Calculated properties

According to r²SCAN+U+rVV10, Na2Ni3O5 (P-1) has a bulk modulus of 151 GPa. At the LDA level, TiNb3C4 (Cmmm, orthorhombic) shows an energy of formation of -0.73 eV/atom. According to r2SCAN, MgNi4Zn8 (I4/mmm) has a net moment of 0.00 μB/atom. According to r²SCAN+rVV10, Sc2GaTe (R-3m, rhombohedral) has a volume of 23.0 Å³/atom. According to r²SCAN+rVV10, BiInSe2 (C2/m, monoclinic) has an energy of formation of -0.48 eV/atom. According to HSE06, Li2SnSe3 (Cc, monoclinic) has a calculated least direct gap of 2.21 eV and a calculated band gap with spin-orbit coupling of 2.12 eV. According to G0W0 with spin-orbit coupling, NaAgTe (Pnma) has a calculated band gap of 1.29 eV. At the HSEsol level, Sn6SiO8 (P6_3mc, hexagonal) shows a net moment of 0.00 μB/atom. According to QSGW with the vertex, ordered Mg0.8Zn0.2Se (R3m, rhombohedral) has a band gap by QSGW with the vertex of 3.91 eV and a least direct gap by QSGW with the vertex of 3.91 eV. According to r2SCAN, Sr2TiPt7As3 (I-4m2) has a bulk modulus of 136 GPa. At the revTPSS level, La5Sb3 (P6_3/mcm, hexagonal) shows an energy of formation of -1.04 eV/atom. Experiment gives it a formation enthalpy of -853.7 kJ/mol (300 K, direct-reaction isoperibol calorimetry). According to r²SCAN+rVV10, BaLaCuTe3(001) (Cmcm, orthorhombic) (remark: perhaps lowered by a distortion) has a surface energy of 0.58 J/m2. At the QSGW level, SnSe5 (C2/m, monoclinic) shows a calculated band gap of 0.96 eV. According to r²SCAN+rVV10, La3Pt4Zn4 (Immm, orthorhombic) has a bulk modulus of 107 GPa. At the r²SCANh level, BaTa2O6 (P-31m) shows a volume of 15.6 Å³/atom. At the rev-vdW-DF2 level, (SF6)7(SeF6) (Im-3m, cubic) shows an energy of formation of -1.76 eV/atom.